Computed values

SnO2 in P3221 was studied in HSE06, where its calculated band gap equals 3.4 eV. In experiments on SnO2 (rutile, P42/mnm), the band gap is 3.62 eV (298 K).
Within PBEsol, BiK3 in Fm-3m, #225 (pressure: 2 GPa) is found to have a length of lattice vector a of 8.214 angstrom, a density ρ of 3.910 g/cm^3 and a nearest-neighbor distance averaged over all atoms of 3.557 angstrom. When BiK3 (hexagonal, P63/mmc) at ambient pressure is measured, the density is 2.98 g/cm³ (calculated (X-ray) density).
Within LDA, ordered VS1.5Se0.5 in P-6m2, #187 (+3% (0001) biaxial strain) is found to have a magnetic moment of 0.2 Bohr magnetons per atom.
Within optB88-vdW, inverse perovskite InLa3N (-2% (001) biaxial strain) is found to have an electronic density of states near the Fermi level (within about 0.2 eV) of 0.480 states/eV per atom, a strain-induced change in total energy of 10.49 meV/atom and an average in-plane normal stress (+ tensile, − compressive) of -3.216 GPa.
ZrSe2 in Fm-3m, #225 was studied in LDA (remark: doubtful), where its electronic density of states near the Fermi level (within about 0.2 eV) equals 0.504 states/eV per atom.
Within PBEsol, Cu5Mg3 in C222, #21 is found to have a length of lattice vector a of 5.281 angstrom, a b-axis lattice constant of 7.896 angstrom, a c-axis lattice parameter of 5.324 angstrom, a density ρ of 5.843 g/cm^3, a nearest-neighbor distance averaged over all atoms of 2.612 angstrom and a shortest bond length from Mg to its first coordination sphere of 2.583 angstrom.
NiCoSi2 in Pmn21, #31 (ε_biax = +3% in the (100) plane, all other strains zero) was studied in PBEsol, where its electronic density of states near the Fermi level (within about 0.2 eV) equals 0.380 states/eV per atom, its strain-induced change in total energy equals 27.07 meV/atom and its average in-plane normal stress (+ tensile, − compressive) equals 11.61 GPa.
Within LDA, GaSb in P63mc, #186 (keeping the InSb lattice) is found to have a modulus of rigidity (Hill average) of 23.97 GPa, a Young's modulus (Voigt–Reuss–Hill average) of 50.12 GPa, a C11 of 52.08 GPa, a C12 of 3.19 GPa, a C13 of -0.78 GPa and a C33 of 58.05 GPa. Experiment gives unstrained GaSb (F-43m) a Young's modulus of 85 GPa (polycrystal, 298 K). Experiment gives unstrained GaSb (phase not stated) a shear modulus of 34.2 GPa (isotropic average).
Within MACE-MPA-0 (machine-learned potential), Na6CSe in P-6m2, #187 (remark: without LO-TO splitting) is found to have an ω_max(Γ) of 313 cm⁻¹.
rock-salt SrSe was studied in LDA (remark: without LO-TO splitting), where its ω_max(Γ) equals 143 cm⁻¹. As measured, it has a zone-centre TO phonon of 141 cm⁻¹.
Within PET-OMat-S (machine-learned potential), PdBi in P63/mmc, #194 is found to have a mean atomic volume of 23 Å³ per atom. Measurements on it find a volume of 22.04 Å³/atom (diffraction).
Within LDA, Ge2Ga2S5 in P-3m1, #164 is found to have an electronic density of states near the Fermi level (within about 0.2 eV) of 0.134 states/eV per atom, a C11 of 78.82 GPa, a C12 of 95.17 GPa, a C13 of 29.87 GPa, a C33 of 65.67 GPa and a C44 of 2.71 GPa.
ordered MgS0.5Se0.25Te0.25 in P3m1, #156 was studied in PBEsol, where its conduction-band effective mass equals 0.22 m_0.
ordered InSe0.75S0.25 in P-6m2, #187 was studied in PET-OMat-S+D3(BJ) (machine-learned potential), where its modulus of rigidity (Hill average) equals 14.37 GPa, its Young's modulus (Voigt–Reuss–Hill average) equals 36.76 GPa, its highest Gamma-point phonon wavenumber of the calculated cell equals 263.0 cm⁻¹ and its energy relative to the P3m1 ordering with 17% unlike pairs equals -0.177 meV/atom.
Within PBE, Ga2RuLi in Fm-3m, #225 is found to have a bulk modulus B0 of 116 GPa.
Within PET-MAD-S 1.6 (machine-learned potential), a 2D slab of PtTe2 (uniaxially strained by +2.25% along a shortest lattice vector) is found to have a strain-induced change in total energy of 3.563 meV/atom and a uniaxial stress (tension positive) of 1.099 N/m.
Within revPBE, TaMo in Pm-3m (+1% biaxial strain in the (111) plane) is found to have an electronic density of states near the Fermi level (within about 0.2 eV) of 0.667 states/eV per atom, a Fermi velocity averaged over the Fermi surface of 7.135 10⁵ m/s, a strain-induced change in total energy of 3.027 meV/atom and an average in-plane normal stress (+ tensile, − compressive) of 2.786 GPa.
ordered In0.5Al0.5Sb0.25P0.25As0.5 in P1, #1 (ordered P1 structure with 67% unlike-atom pairs) was studied in r2SCAN+D3(BJ), where its conduction-band effective mass equals 0.11 m_0.
Within PET-OMat-S (machine-learned potential), MoW2NbSi8 in Cmmm, #65 (-1.5% (100) biaxial strain) is found to have a mean atomic volume of 14 Å³ per atom.
C5Si in P3m1, #156 was studied in GFN1-xTB (tight binding), where its mean atomic volume equals 7 Å³ per atom.
CoPdSi2 in P4mm was studied in PBE, where its mean atomic volume equals 13 Å³ per atom.
B1 HfN was studied in PET-OMat-S (machine-learned potential), where its mean atomic volume equals 12 Å³ per atom. In the lab, HfN (Fm-3m) shows a volume of 11.53 Å³/atom (diffraction).
Within PBE, HfCoNiSi2 in C2 is found to have a mean atomic volume of 14 Å³ per atom.
Within PBE, CrSb2 in Fdd2, #43 (-1.5% (010) biaxial strain) is found to have a magnetic moment of 0.0 Bohr magnetons per atom. Measurements on unstrained CrSb2 (I4/mcm) find a saturation moment per atom of 0.4 μB (saturation moment).